HfTi2CN2 (010) in No. 44, slab thickness = 6.5 Å by BLYP => vacuum work function 2.52 eV
CSiO4 in I41md, Ga substituting for C, 25% Ga by DFT-PBEsol => net spin magnetic moment per cell 1 Bohr magnetons, largest local spin magnetic moment μ_spin 0.270 Bohr magnetons
2H-WS2 in No. 194, 2D sheet, 5L by DFT (r2SCAN) => conduction band minimum below the vacuum level 4.05 eV [measured: WS2 (R3m): electron affinity = 3.62 eV (film, 1 layer, inverse photoemission with UPS)]
CrAuO2 in No. 12, neutral Cr_Au, 32-atom host supercell by DFT (LDA) => average outward relaxation of the first-neighbor shell around the defect -0.093 angstrom, maximum displacement of a host atom from its unrelaxed position 0.095 angstrom
ordered WSe1.5S0.5 in No. 8 by rev-vdW-DF2 => harmonic average of the effective mass of holes over crystal directions 0.864 m₀
Fe8CN in Fm-3m, neutral C-on-N antisite, 40-atom cell by DFT-PBE => average outward relaxation of the first-neighbor shell around the defect -0.001 angstrom, maximum displacement of a host atom from its unrelaxed position 0.021 angstrom
ThHg2 in P63/mmc by DFT (r2SCAN) => enthalpy of formation -0.37 eV per atom
AlN in Fm-3m, (110) surface, 10.1 Å film by DFT-PBE => surface energy per unit area 3.11 J/m^2